Simulation summary

Substitutional bromine on the chlorine site (site 3 of 3) in orthorhombic AtCl3 in Cmc2_1 (1/24 substitution) was studied in DSH, where its calculated largest gap near EF equals 3.061 eV and its calculated highest occupied to lowest unoccupied eigenvalue gap equals 3.061 eV.
orthorhombic Cu3NbS2Te2 in Cmm2 was studied in HSE06 hybrid DFT, where its calculated largest gap near EF equals 1.774 eV and its calculated highest occupied to lowest unoccupied eigenvalue gap equals 1.774 eV.
K4H3F in Pm-3m was studied in DSH, where its calculated largest gap near EF equals 6.482 eV and its calculated highest occupied to lowest unoccupied eigenvalue gap equals 6.482 eV.
Within PBE0-1/3, a neutral sulfur-site vacancy (site 5 of 5) in monoclinic ordered W0.75Mo0.25S1.25Te0.75 in Pm (24 atoms per supercell) is found to have a calculated largest gap near EF of 1.058 eV, a calculated highest occupied to lowest unoccupied eigenvalue gap of 1.058 eV, a net spin magnetization integrated over the cell of 0.000 μ_B and a maximum local spin moment of 0.093 μ_B.
Within DD-r²SCANH, orthorhombic CsGdCdSe3 in Cmcm is found to have a calculated largest gap near EF of 3.559 eV, a calculated highest occupied to lowest unoccupied eigenvalue gap of 3.559 eV and a maximum local spin moment of 6.816 μ_B. Measurements on it find a band gap of 2.6 eV (single crystal, (010) face).
A neutral interstitial oxygen atom in tetragonal Cd3Se2Te in I-4m2 (30 atoms per supercell) was studied in HSE06 hybrid DFT, where its calculated largest gap near EF equals 1.230 eV and its calculated highest occupied to lowest unoccupied eigenvalue gap equals 1.230 eV.
Within HSE06 hybrid DFT, Te substituting for I (next to 4 K and 2 Na) in K3Na2I5 in Immm (1 in 15) is found to have a calculated largest gap near EF of 2.419 eV, a calculated highest occupied to lowest unoccupied eigenvalue gap of 1.349 eV, a net spin magnetization integrated over the cell of 1 μ_B and a maximum local spin moment of 0.639 μ_B.
Within HSE06 hybrid DFT, monoclinic Mg2CdZn3S6 in Cm is found to have a calculated largest gap near EF of 3.262 eV and a calculated highest occupied to lowest unoccupied eigenvalue gap of 3.262 eV.
Within HSE06 hybrid DFT, KAgRuCl6 in P312 (remark: doubtful: the run may have ended in a false, metastable or unconverged electronic or spin state) is found to have a calculated largest gap near EF of 0.986 eV, a calculated highest occupied to lowest unoccupied eigenvalue gap of 0.000 eV and a maximum local spin moment of 1.328 μ_B.
monoclinic ordered GeSb2S1.5Te2.5 in Cm was studied in CAM-B3LYP+SOC, where its calculated largest gap near EF equals 0.780 eV and its calculated highest occupied to lowest unoccupied eigenvalue gap equals 0.780 eV.
Substitutional bismuth on the tellurium site (site 5 of 7) in rhombohedral Be3Zn4Te7 in R3m (with 14.3% bismuth) was studied in r2SCAN meta-GGA, where its calculated largest gap near EF equals 0.907 eV and its calculated highest occupied to lowest unoccupied eigenvalue gap equals 0.000 eV.
Within HSE06 hybrid DFT, tetragonal lead(II) oxide is found to have a calculated largest gap near EF of 1.887 eV and a calculated highest occupied to lowest unoccupied eigenvalue gap of 1.887 eV. When it is measured, the band gap is 1.94 eV (an indirect gap, at 300 K, by optical absorption, on a single crystal).
Within r²SCAN+rVV10, Pb substituting for Bi (site 2 of 2) in ScBi2InO6 in R3 (1 in 8) is found to have a calculated largest gap near EF of 2.544 eV and a calculated highest occupied to lowest unoccupied eigenvalue gap of 0.491 eV.
double perovskite strontium aluminum tantalate was studied in RS-DDH, where its calculated largest gap near EF equals 5.694 eV and its calculated highest occupied to lowest unoccupied eigenvalue gap equals 5.694 eV.
Within BLYP, substitutional bismuth on the cadmium site (site 2 of 3) in triclinic Cd3Zn4Te7 in P1 (1/6 substitution) is found to have a calculated largest gap near EF of 0.650 eV and a calculated highest occupied to lowest unoccupied eigenvalue gap of 0.000 eV.
Within DFT-LDA, neutral selenium on the sulfur site (site 1 of 3) in monoclinic Ge7S3Se4 in Cm (42 atoms per supercell) is found to have a calculated largest gap near EF of 0.224 eV and a calculated highest occupied to lowest unoccupied eigenvalue gap of 0.224 eV.